Computed values

BiSb3Te6, sheet by HSE06@PBE => CBM depth below vacuum 3.97 eV
Al4GaInN6 (No. 8) by SevenNet-l3i5 (machine-learned potential) => elastic-constant Debye temperature TD 670.1 K
CuPTe2 (No. 166) by PBEsol (remark: doubtful) => mean Fermi speed 9.118 10⁵ m/s
Hf2GeSiO8 (I-4) by WC => theoretical band gap Eg 4.29 eV
collapsed tetragonal CaFe2As2 (I4/mmm) by RPBE => density of states within about 0.2 eV of the Fermi energy 0.485 states/eV per atom
SrMg2N2 (P-3m1), -3.6% biaxial strain in the (0001) plane by MACE-MPA-0+D3(BJ) (machine-learned potential) => E_strained − E_unstrained 27.96 meV/atom, average of the two in-plane principal stresses (tension taken as positive) -9.429 GPa
orthorhombic zinc germanium nitride by revPBE (remark: doubtful: it includes the strain energy of another functional's geometry) => formation energy -0.02 eV atom⁻¹
PtAl3 (R-3m) by LDA (VWN) => density of states within about 0.2 eV of the Fermi energy 0.299 states/eV per atom, mean Fermi speed 7.012 10⁵ m/s
CuFe (No. 166) by PW91 => density of states within about 0.2 eV of the Fermi energy 0.885 states/eV per atom, mean Fermi speed 3.698 10⁵ m/s, electron spin polarization in an energy window around EF -40.35 %, maximum site-projected spin moment 2.297 μB; vs experimental value: Fe0.5Cu0.5 (alloy, Fm-3m): ordered moment = 2.35 μB (for Fe, low-temperature saturation magnetization)
ZnMnCd2S4 (No. 8) by PBEsol+U => magnetization M 0.62 μB per atom
CoPtSi (No. 156) by PBE => mass density 11.68 g cm⁻³, average distance from each atom to its closest neighbor 2.337 angstrom, unit-cell parameter a 3.921 angstrom, length of lattice vector c 6.026 angstrom, avg. 1NN shell distance (Co site) 2.579 angstrom
ordered Cd0.5Hg0.5S (No. 115) by r2SCAN => average volume per atom 25.8 A^3/atom
ZrWGe4 (P2), +1% biaxial strain in the (001) plane by PBE => average volume per atom 17.0 A^3/atom
Co3Ta3Ge2Si (No. 174) by SevenNet-0 (machine-learned potential) => bulk elastic modulus 184 GPa
In2Cu3Ag3 (No. 25), +2% [100] uniaxial strain, lateral dimensions fixed by PET-OMat-S (machine-learned potential) (remark: doubtful: it relaxed to a cell whose proportions differ from the given one's by over 8%) => E_strained − E_unstrained 1.955 meV/atom, tension-positive uniaxial stress 1.615 GPa
Al2BiLaO6 (No. 132) by HSE06@PBE => theoretical band gap Eg 4.23 eV
tetragonal hafnium oxide, biaxially strained by -3.6% in the (001) plane, cell otherwise fixed by PBEsol => average distance from each atom to its closest neighbor 2.027 angstrom, shortest O–neighbor distance in the first coordination shell 2.027 angstrom, longest O–X distance (X = first-shell neighbor) 2.027 angstrom
WZrK2Cl6 (No. 164) by MACE-MPA-0 (machine-learned potential) (remark: doubtful: it relaxed to a cell whose proportions differ from the given one's by over 8%) => lowest zone-center optical phonon frequency (negative if imaginary) -63.20 cm-1
InLiOTe (No. 25) by PBEsol => density of states within about 0.2 eV of the Fermi energy 0.264 states/eV per atom, mean Fermi speed 4.537 10⁵ m/s, Voigt–Reuss–Hill shear modulus 9.95 GPa, E_VRH 27.32 GPa, Poisson's ratio (Hill) 0.373, longitudinal sound velocity vl (polycrystalline) 3.078 km/s
copper antimony diselenide (CuSbSe2) (No. 160), under 0.5 GPa pressure by MACE-MPA-0 (machine-learned potential) => average volume per atom 26.5 A^3/atom
Cu3In2ScO6 (P-3m1) by PBEsol+U => lowest zone-center optical phonon frequency (negative if imaginary) 23.35 cm-1
NbBiBa2O6 (No. 38) by PBE => formation energy -2.41 eV atom⁻¹
AuCaAs (No. 194), ε_biax = +1% in the (10-10) plane by PBEsol (remark: without LO-TO splitting) => highest Γ-point phonon frequency 209 cm-1
moissanite-6H (silicon carbide), P63mc before relaxation by PBEsol => average volume per atom 10.3 A^3/atom; vs experimental value: volume = 10.36 Å³/atom (6-layer polytype, diffraction)
α-silicon nitride, ε_biax = -1% in the (10-10) plane by PBEsol => E_strained − E_unstrained 3.064 meV/atom, average of the two in-plane principal stresses (tension taken as positive) -4.687 GPa
HgSiO3 (C2/m), at 2 GPa by PBE => unit-cell parameter a 14.54 angstrom, length of lattice vector b 2.826 angstrom, length of lattice vector c 5.950 angstrom, mass density 7.703 g cm⁻³, average distance from each atom to its closest neighbor 1.842 angstrom, shortest Si–neighbor distance in the first coordination shell 1.717 angstrom
MoW2S6 (No. 156), ε_biax = +3% in the (0001) plane by PET-MAD-S 1.6+D3(BJ) (machine-learned potential) (remark: without LO-TO splitting) => highest Γ-point phonon frequency 428 cm-1
VWO4 (No. 65), uniaxial [010] strain of +1% by r2SCAN => magnetization M 0.36 μB per atom
SnMg3Se2Te2 (No. 47), uniaxial [001] strain of +0.75% by PET-OMAD-S (machine-learned potential) => average volume per atom 24.7 A^3/atom
Sn3Mg3S5Se (No. 156) by PET-OMAD-S (machine-learned potential) => formation energy -0.91 eV atom⁻¹
NaGeI3 (No. 160) by r2SCAN => theoretical Eg^dir 1.242 eV
MoW3S7Se (No. 156), uniaxial [1-100] strain of -0.5% by PBE+D3(BJ) => ⟨ε⊥⟩ 0.085 %